DFT results

Calculations on CaMg2Bi2 (space group P-3m1) (+1% strain along the [1-100] axis, no transverse cell relaxation) with PET-OMat-S (machine-learned potential) yield a strain-induced change in total energy of 0.600 meV/atom and a uniaxial stress (tension positive) of 0.626 GPa.
With PET-OMat-S (machine-learned potential), we obtain for RuNb4VN6 (space group P3m1) a V/N of 11 Å3/atom.
Calculations on MgH2MoO5 (space group P-1) (+1% axial strain in the [001] direction) with PBE0@PBE yield a theoretical E_g^dir of 6.681 eV.
Calculations on HfZr3Ti2N6 (space group Amm2) with DFT-PBEsol (remark: doubtful: it includes the strain energy of another functional's geometry) yield an E_f of -1.9 eV atom⁻¹.
With PBE+D3(BJ), we obtain for ordered AlSe0.5S0.5 (space group P-6m2) (ε_biax = -3.6% in the (0001) plane) (remark: without LO-TO splitting) a highest optical phonon frequency at Γ of 508 cm^-1.
With DFT-PBEsol, we obtain for Cs2Pt3S2Se2 (space group Fmm2) (-3% axial strain in the [100] direction) a longest center-to-vertex distance in the Pt coordination polyhedron of 2.466 Å and a ⟨ε_⊥⟩ of 1.218 %.
With optB86b-vdW, we obtain for B27-TiB an average DOS within approximately ±0.2 eV of the Fermi level of 0.516 states/eV per atom.
Calculations on TiTaRuAg (space group F-43m) (P = 2 GPa) with DFT-PBE yield a length of lattice vector a of 6.389 Å, a ρ of 11.15 g/cm^3, a ⟨d_NN⟩ of 2.766 Å and a mean Ag-site bond distance (CN = 8) of 2.766 Å.
Calculations on Sb3Te4 (space group P6_3/m) with DFT (r2SCAN) yield an E_f of 0.1 eV atom⁻¹.
Calculations on In7AlP2As6 (space group Pm) (P = 6 GPa) with PBE+D3 yield a theoretical E_gap of 0.5 eV.
Calculations on rock salt AgF with PBE+D4 yield a V/N of 15 Å3/atom. Experiment gives it a volume of 14.89 Å³/atom (diffraction).
Calculations on Sc2O2Se (space group I4/mmm) with SevenNet-0 (machine-learned potential) yield a V/N of 15 Å3/atom.